DFT results

Calculations on rutile molybdenum(IV) oxide in P42/mnm, no. 136 ([001] axis strained uniaxially by +3.6%) with WC yield a largest local spin magnetic moment μ_spin of 1.393 μ_B.
In the lab, Ba2LaRuO6 (P-1) shows an ordered moment of 1.96 μB (powder, for Ru, neutron diffraction). With mBJ, we obtain for triclinic Ba2LaRuO6 in P-1, no. 2 a largest local spin magnetic moment μ_spin of 2.123 μ_B.
Calculations on orthorhombic EuInF5 in P212121, no. 19 with PBE+U yield a largest local spin magnetic moment μ_spin of 6.740 μ_B.
With DFT-PBEsol, we obtain for tetragonal cesium tetrafluoromanganate(II) (Cs2MnF4) in I4/mmm, no. 139 (under 2 GPa pressure) a largest local spin magnetic moment μ_spin of 4.543 μ_B.
Calculations on monoclinic AgFePO4 in P21/c, no. 14 with DFT (r2SCAN) yield a largest local spin magnetic moment μ_spin of 3.630 μ_B.
With hybrid DFT (HSE06), we obtain for a free-standing 2D crystal of AlVTe4 (remark: not the ground state) a largest local spin magnetic moment μ_spin of 1.369 μ_B.
With PBE+U, we obtain for Ca3Cr2O7 in Cmc21 a largest local spin magnetic moment μ_spin of 2.040 μ_B.
With PBE+U, we obtain for hexagonal Eu2Re3Os in P63/mmc, no. 194 a largest local spin magnetic moment μ_spin of 6.630 μ_B.